We ran DFT-HSE06 on Li_Ge× in Li2CoGeS4 in Pc (periodic cell with 32 atoms) (remark: doubtful) and found that its calculated largest gap near EF is 0.691 eV. We ran HSE06+D3(BJ) on V_Se× in Hf2ZrS3Se3 in P31m (periodic cell with 27 atoms) and found that its calculated largest gap near EF is 1.592 eV and its calculated gap between the highest occupied and lowest unoccupied levels is 0.000 eV. When V_In× (4-fold site) in copper bismuth indium selenide (CuBiIn4Se8) in R3m (periodic cell with 28 atoms) is calculated with DFT-HSE06 (remark: doubtful: the moment doesn't fit the electron count, so bands are partly filled on this k-mesh), the calculated largest gap near EF is 0.590 eV, the calculated gap between the highest occupied and lowest unoccupied levels is 0.000 eV, the M_tot per cell is 1.25 μB and the highest spin magnetic moment among all atomic sites is 0.109 μB. We ran DFT-HSE06 on Bi_Te (next to 2 Sb and 1 Y) in K2YSbTe4 in P2/m (1 out of 16) and found that its calculated largest gap near EF is 1.295 eV, its calculated gap between the highest occupied and lowest unoccupied levels is 0.000 eV, its M_tot per cell is 1 μB and its highest spin magnetic moment among all atomic sites is 0.142 μB. When Bi_Se (site 3 of 3) in ordered MoSe0.75Te1.25 in Pm (1 out of 6) is calculated with r2SCAN+rVV10, the calculated largest gap near EF is 0.815 eV and the calculated gap between the highest occupied and lowest unoccupied levels is 0.000 eV. When Nb_V in rubidium vanadium arsenide (Rb2VAs2) in Ibam (1 out of 6) is calculated with B3PW91 (remark: doubtful: the run may have ended in a false, metastable or unconverged electronic or spin state), the calculated largest gap near EF is 0.306 eV, the calculated gap between the highest occupied and lowest unoccupied levels is 0.306 eV and the highest spin magnetic moment among all atomic sites is 1.756 μB. We ran DFT-HSE06 on Ni_Cu in barium copper cadmium sulfide (Ba2Cu2Cd2S5) in C2/m (1 out of 6) and found that its calculated largest gap near EF is 2.270 eV, its calculated gap between the highest occupied and lowest unoccupied levels is 2.270 eV, its M_tot per cell is 1 μB and its highest spin magnetic moment among all atomic sites is 0.889 μB. Experiment gives undoped Ba2Cu2Cd2S5 (C2/m) a band gap of 2.21 eV (UV-vis diffuse reflectance). When Ga_Ge in spinel GeCu2O4 (1 out of 4) is calculated with DFT-HSE06, the calculated largest gap near EF is 2.712 eV.